Simulation summary

GGA-PBEsol predicts that the (010) face of Y6C2NTe3 [C2/m] (5.6 Å film) has a theoretical energy band gap of 0.00 eV.

HSE12 predicts that the (001) face of ordered PbSe0.5Te0.5 [P4/nmm] (12.6 Å film) has a theoretical energy band gap of 1.26 eV. Measurements on bulk PbSe0.5Te0.5 (alloy, Fm-3m) find a band gap of 0.3 eV (300 K, optical gap).

GGA-PBEsol predicts that the (001) face of ZrPtPd2 [Cmcm] (4.6 Å film) has a theoretical energy band gap of 0.00 eV.

vdW-DF3-opt2 gives the (10-11) face of Ta5Ni8 [R-3m] (12.2 Å film) a theoretical energy band gap of 0.00 eV.

HSE03 predicts that the (11-20) face of TiNb3CN3 [R3m] (4.6 Å film) has a theoretical energy band gap of 0.00 eV.

HSE gives the (110) surface of YbPtSb [F-43m] (11.5 Å film) a theoretical energy band gap of 0.00 eV.

PBEsol+DMFT gives Ca2Ru3O10 [C2/m] a theoretical energy band gap of 0.00 eV.

HSE gives a film, in (111) orientation, of DyAl3 (about 7 Å thick, with La for the outermost Dy) a theoretical energy band gap of 0.00 eV.

HSE predicts that the (100) face of Si3Ge2Sn [I-4m2] (4.0 Å film, hydrogen-capped) has a theoretical energy band gap of 2.01 eV.

HSE predicts that CsRbBa2AsSb [P4mm] has a theoretical energy band gap of 1.22 eV.

BLYP predicts that the (110) face of CrRh4 [I4/m] (4.2 Å film) has a theoretical energy band gap of 0.00 eV.

LAK predicts that In5GaP4As2 [Cm] has a theoretical energy band gap of 1.21 eV.